compound	symmetry	system	method	remark	result	measured
W2BSi	P-6m2	-	r²SCAN	-	lowest optical phonon at the zone centre (negative if imaginary) 150.4 cm⁻¹; resistivity from phonons at 300 K (in the basal plane) 65.78 μΩ cm; resistivity from phonons at 300 K (along c) 30.74 μΩ cm; electron-phonon coupling constant λ 1.009; electrons' mean free path at 300 K 2.535 nm	-
stumpflite (PtSb)	-	-	GGA-PBEsol	-	resistivity times mean free path, ρλ (in the basal plane) 10.05 10⁻¹⁶ Ω m²; resistivity times mean free path, ρλ (along c) 11.42 10⁻¹⁶ Ω m²	-
lithium niobite	P6$_{3}$/mmc, #194	+1.5% (0001) biaxial strain, out-of-plane dimension fixed	GW (G₀W₀@PBE)	-	computed band gap 2.33 eV	-
AlBNAs	R3m	-	PBE0	-	computed smallest direct gap 2.188 eV	-
hexagonal rhenium diboride	-	under 16 GPa pressure	GGA-PBE	-	density of states within about 0.2 eV of the Fermi level 0.209 states/eV per atom	-
zinc-blende GaAs	F-43m	-1.2% uniaxial strain along [110]	LDA	-	volume 22.1 Å³ per atom	unstrained GaAs (F-43m): volume 22.59 Å³/atom (diffraction)
Be5Pt	F-43m	-	GGA-PBEsol	without LO-TO splitting	highest zone-center phonon 887 cm⁻¹	-
SiS2	P3221	-	LDA	-	volume 20.3 Å³ per atom	SiS2 (I-42d): volume 21.34 Å³/atom (diffraction)